PET-OMAD-S (machine-learned potential) predicts that Al2PN (P-4m2) has a G_H of 67.12 GPa, a Young's modulus (Voigt–Reuss–Hill average) of 170.4 GPa, a c11 of 233.5 GPa, a c12 of 43.31 GPa, a c13 of 94.48 GPa and a c33 of 177.2 GPa.

PET-OMAD-S+D3(BJ) (machine-learned potential) gives In4Se3S (P-3m1) (P-3m1 order with 17% unlike pairs) a G_H of 17.15 GPa, a Young's modulus (Voigt–Reuss–Hill average) of 44.38 GPa, a maximum zone-centre phonon frequency ω_max of the modelled cell of 270.6 1/cm and a ΔE relative to the P3m1 configuration of 0.363 meV atom⁻¹.

SevenNet-l3i5 (machine-learned potential) gives SbMnO3 (No. 194) a G_H of 43.04 GPa, a Young's modulus (Voigt–Reuss–Hill average) of 116.8 GPa, a c11 of 177.7 GPa, a c12 of 122.7 GPa, a c13 of 108.2 GPa and a c33 of 189.0 GPa.

PBEsol+SOC gives Pb2SnTiO6 (Fm-3m) (at 3 GPa) a G_H of 45.13 GPa, a Young's modulus (Voigt–Reuss–Hill average) of 125.5 GPa, a c11 of 318.7 GPa, a c12 of 125.7 GPa and a c44 of 25.62 GPa.

SevenNet-0 (machine-learned potential) predicts that TiGeO4 (No. 65) has a G_H of 106.5 GPa, a Young's modulus (Voigt–Reuss–Hill average) of 269.3 GPa, a Poisson's ratio from the Hill-averaged bulk and shear moduli of 0.264, a longitudinal sound speed in the polycrystalline material of 8.171 km s⁻¹, a polycrystalline transverse sound velocity of 4.625 km s⁻¹ and an elastic Debye temperature θ_D of 704.8 K.

SevenNet-l3i5 (machine-learned potential) predicts that NbPbSi2Ge4 (No. 6) has a G_H of 18.70 GPa, a Young's modulus (Voigt–Reuss–Hill average) of 50.73 GPa, a Poisson's ratio from the Hill-averaged bulk and shear moduli of 0.356, a longitudinal sound speed in the polycrystalline material of 3.683 km s⁻¹, a polycrystalline transverse sound velocity of 1.740 km s⁻¹ and an elastic Debye temperature θ_D of 208.9 K.

Experiment gives HgTe (F-43m) a shear modulus of 14.7 GPa and a Young's modulus of 39.4 GPa (290 K, Hill average from single-crystal stiffnesses). PET-MAD-S 1.6 (machine-learned potential) predicts that wurtzite mercury telluride has a G_H of 13.92 GPa, a Young's modulus (Voigt–Reuss–Hill average) of 37.35 GPa, a c11 of 59.25 GPa, a c12 of 33.30 GPa, a c13 of 23.88 GPa and a c33 of 73.22 GPa.

SevenNet-l3i5 (machine-learned potential) gives CuBiO2 (No. 99) a G_H of 11.93 GPa, a Young's modulus (Voigt–Reuss–Hill average) of 33.09 GPa, a c11 of 118.7 GPa, a c12 of 98.96 GPa, a c13 of 41.91 GPa and a c33 of 30.05 GPa.

SevenNet-l3i5 (machine-learned potential) predicts that Sn5Si7 (P3m1) has a G_H of 26.33 GPa, a Young's modulus (Voigt–Reuss–Hill average) of 68.67 GPa, a c11 of 93.45 GPa, a c12 of 37.91 GPa, a c13 of 39.82 GPa and a c33 of 103.7 GPa.

rigid-ion Morse (force field) predicts that titanium orthosilicate (No. 3) has a G_H of 23.54 GPa, a Young's modulus (Voigt–Reuss–Hill average) of 49.60 GPa, a Poisson's ratio from the Hill-averaged bulk and shear moduli of 0.054, a longitudinal sound speed in the polycrystalline material of 4.474 km s⁻¹, a polycrystalline transverse sound velocity of 3.073 km s⁻¹ and an elastic Debye temperature θ_D of 399.2 K.

PET-MAD-S 1.6 (machine-learned potential) gives PdPtSbPb (No. 156) a G_H of 28.43 GPa, a Young's modulus (Voigt–Reuss–Hill average) of 77.81 GPa, a c11 of 126.5 GPa, a c12 of 87.78 GPa, a c13 of 72.90 GPa and a c33 of 169.9 GPa.

PET-OMat-S+D3(BJ) (machine-learned potential) gives AuGaBr4 (No. 12) a G_H of 7.34 GPa, a Young's modulus (Voigt–Reuss–Hill average) of 18.82 GPa and a Poisson's ratio from the Hill-averaged bulk and shear moduli of 0.282.

PBEsol gives In2AlAs3 (P3m1) a G_H of 30.06 GPa, a Young's modulus (Voigt–Reuss–Hill average) of 77.37 GPa, a c11 of 106.3 GPa, a c12 of 40.33 GPa and a c13 of 34.09 GPa.

PET-MAD-S 1.6 (machine-learned potential) gives Sr3GeSe4 (No. 221) a G_H of 30.74 GPa, a Young's modulus (Voigt–Reuss–Hill average) of 76.04 GPa, a c11 of 113.3 GPa, a c12 of 15.62 GPa, a c44 of 22.34 GPa and a Poisson's ratio from the Hill-averaged bulk and shear moduli of 0.237.

In the lab, Ge (Fd-3m) shows a shear modulus of 54.6 GPa and a Knoop hardness of 7.65 GPa. In the lab, Ge (diamond cubic, Fd-3m) shows a Poisson's ratio of 0.278 (125 to 375 K). In the lab, Ge (diamond, Fd-3m) shows a Young's modulus of 137.1 GPa (single crystal, in the (111) plane). PBE gives ST12 germanium a G_H of 42.45 GPa, a Young's modulus (Voigt–Reuss–Hill average) of 100.0 GPa, an energy relative to the lonsdaleite phase of 116.7 meV atom⁻¹, a Poisson's ratio from the Hill-averaged bulk and shear moduli of 0.178 and an empirical-model Hv of 6.409 GPa.

PBEsol gives NiCu2 (No. 225) a G_H of 7.75 GPa, a Young's modulus (Voigt–Reuss–Hill average) of 22.83 GPa, a c11 of 141.0 GPa, a c44 of 12.89 GPa, a polycrystalline transverse sound velocity of 0.993 km s⁻¹ and an elastic Debye temperature θ_D of 143.3 K.